Simulation summary

Zn replacing Al (Zn(Al)) in monoclinic Ni5Al2Ge [C2/m] (1 in 8) was studied in HISS, where its electronic DOS in a window of about ±0.4 eV centered on the Fermi energy equals 0.318 states/eV per atom.

Within PBEsol, the (001) facet of orthorhombic YNiGa2 [Cmcm] (9.9 Å film) is found to have an electronic DOS in a window of about ±0.2 eV centered on the Fermi energy of 0.728 states/eV per atom.

The (010) surface of Cd5SSeTe3 [Cm] (8.9 Å film) was studied in r2SCAN+SOC (remark: doubtful: it includes the strain energy of another functional's geometry), where its surface energy per unit area equals 0.28 J/m².

Within r2SCAN, Ga replacing S (Ga(S)) in monoclinic K2SCl6 [C2/m] (1 in 4) is found to have a lattice parameter a of 11.89 Å, a unit cell dimension b of 6.866 Å, a lattice parameter c of 6.868 Å, an average distance from the impurity site to the 6 nearest atoms of 2.374 Å and a relative change in mean atomic volume of -0.481 %.

Bi replacing Sn (Bi(Sn)) in tetragonal Pt9ZnSn2 [P4/mmm] (1 in 8) was studied in r2SCAN, where its energy of substitution equals 1.33 eV.

The (001) surface of ZrSnO4 [C2/c] (7.6 Å film) was studied in LDA, where its ionisation energy equals 6.91 eV.

A neutral vacant Cu site (Va(Cu)) in cubic ZrRh2Cu [Fm-3m] (32-atom cell) was studied in SOGGA, where its electronic DOS in a window of about ±0.4 eV centered on the Fermi energy equals 0.684 states/eV per atom.

In substituting for Ga (site 1 of 4) in Ga2AlNP2 [Cm] (1 in 12) was studied in r2SCAN, where its energy of substitution equals 0.22 eV.

Within HSE06, Sn substituting for Ga in Ca2Cu3Ga2 [C2/m] (1 in 8) is found to have an electronic DOS in a window of about ±0.4 eV centered on the Fermi energy of 0.332 states/eV per atom.

Within DD-RSH-CAM, a neutral P vacancy (site 1 of 3) in In5GaP6 [C2] (36-atom cell) is found to have a net spin magnetic moment per cell of 1 Bohr magnetons and a maximum local spin moment of 0.062 Bohr magnetons.

O replacing P (O(P)) (next to 4 Cu and 3 Zr) in triclinic Zr2Cu2P3 [P-1] (1 in 12) was studied in MACE-MPA-0 (machine-learned potential), where its energy of substitution equals -1.63 eV.

N replacing O (N(O)) (4-fold site) in orthorhombic gadolinium nickelate (1 in 24) was studied in HSE06, where its maximum local spin moment equals 6.936 Bohr magnetons.

Se substituting for O (3-fold site) in CdSnO3 [Pnma] (8.33% Se) was studied in GW (G0W0@PBE), where its calculated largest energy gap near the Fermi level equals 0.941 eV and its calculated electronic gap between occupied and empty levels equals 0.941 eV. Experimentally, undoped CdSnO3 (Pnma) has a band gap of 3.0 eV (powder).

Vanadium replacing Pt in cooperite (platinum(II) sulfide) (1 in 16) was studied in PBEsol+DMFT, where its largest screened d-shell local moment in the paramagnetic phase equals 3.005 Bohr magnetons and its largest instantaneous d-shell magnetic moment equals 3.155 Bohr magnetons.

Within HSE06, La4AgAuSi4 [Cm] (remark: doubtful: it includes the strain energy of another functional's geometry) is found to have a mixing energy relative to La2AgSi2 and La2AuSi2 in the C2/m structure of 2.383 meV per atom.

A neutral interstitial H atom (H(i)) in trigonal Ba3Sc2NbO9 [P-3m1] (30-atom cell, from the pure elements) was studied in r2SCAN, where its formation enthalpy equals -1.72 eV.

Within PBEsol, orthorhombic Ca2Ag2AlGa5 [Amm2] is found to have an atomic volume of 19.8 Å3/atom.

rhombohedral Co2NiAl5 [R-3m] was studied in vdW-DF-cx, where its electronic DOS in a window of about ±0.4 eV centered on the Fermi energy equals 0.848 states/eV per atom, its spin polarisation of the electronic states near the Fermi level equals -46.93 % and its maximum local spin moment equals 1.262 Bohr magnetons.

Within rVV10, Cd replacing Zn (Cd(Zn)) (site 1 of 2) in orthorhombic Sn3ZnO4 [Amm2] (1 in 4) is found to have a calculated largest energy gap near the Fermi level of 0.374 eV and a calculated electronic gap between occupied and empty levels of 0.374 eV.

Within r2SCAN, Zn replacing Al (Zn(Al)) in β-Mn-type Mo3Al2C (1 in 16) (remark: doubtful: the cells may differ in a second way, such as a distortion that only some of them made, so their differences needn't come from the stated change) is found to have an electronic DOS in a window of about ±0.4 eV centered on the Fermi energy of 0.597 states/eV per atom.

The (001) facet of orthorhombic AgInBi [Immm] (11.7 Å film) was studied in HISS, where its E_vac − EF equals 4.37 eV.

Within optPBE-vdW, the (10-10) facet of rhombohedral Zr3O [R-3c] (6.5 Å film) (remark: doubtful: it includes the strain energy of another functional's geometry) is found to have a surface energy per unit area of 1.87 J/m².

Within r2SCAN+rVV10, the (100) surface of MgNiP [P4/nmm] (5.6 Å film) is found to have an electronic DOS in a window of about ±0.2 eV centered on the Fermi energy of 0.594 states/eV per atom.

Within HSE06, the (10-10) surface of K2AgVCl6 [P-3m1] (11.9 Å film) is found to have an ionisation energy of 6.42 eV.

TiCu3Al2 [P63/mmc] was studied in r2SCAN+rVV10, where its electronic DOS in a window of about ±0.4 eV centered on the Fermi energy equals 0.435 states/eV per atom.

Within PBEsol, a neutral Au-on-Cr antisite defect (Au(Cr)) in tetragonal CrPdAu2 [P4/mmm] (32-atom cell, from the pure elements) is found to have a formation enthalpy of -0.33 eV.

Within PBEsol, Mg replacing Ge (Mg(Ge)) in cristobalite-like germanium diselenide [I-42d] (10% Mg) (remark: doubtful: the moment doesn't fit the electron count, so bands are partly filled on this k-mesh) is found to have a net spin magnetic moment per cell of 1.19 Bohr magnetons and a maximum local spin moment of 0.093 Bohr magnetons.

Within PBEsol, orthorhombic Sc6Zn2Cd3Si [Amm2] is found to have an atomic volume of 19.4 Å3/atom.

Within HISS, the (110) surface of Sr4CaO5 [I4/m] (22.6 Å film) is found to have an E_vac − E_CBM of 0.78 eV.

Within HISS, D019 MoCo3 [P63/mmc] is found to have a calculated band gap Eg of 0.00 eV.

Zr replacing vanadium (Zr(V)) in tetragonal VSiSb [P4/nmm] (1 in 8) was studied in PET-MAD-S 1.6 (machine-learned potential), where its energy of substitution equals -0.56 eV.

Within r2SCAN, tetragonal CdHg2SeTe2 [I-4m2] is found to have a lattice parameter a of 4.560 Å and a lattice parameter c of 19.28 Å.